Within DFT (r2SCAN), OsSb₂ (Pnnm, orthorhombic) (ε_[100] = +1%, uniaxial) is found to have a cell volume per atom of 21.8 A^3/atom. Experimentally, unstrained OsSb2 (Pnnm) has a volume of 20.95 Å³/atom (diffraction).
AgAu2N (P4/mmm) (-1% biaxial strain in the (001) plane) was studied in DFT-PBEsol, where its cell volume per atom equals 18.7 A^3/atom.
AlBi₂Pd₃I₂ (I4̄m2, tetragonal) (P = 1.5 GPa) was studied in PBE+D3(BJ), where its cell volume per atom equals 23.8 A^3/atom.
GaInAsSb (Pmm2, orthorhombic) was studied in DFT-PBE, where its cell volume per atom equals 30.1 A^3/atom.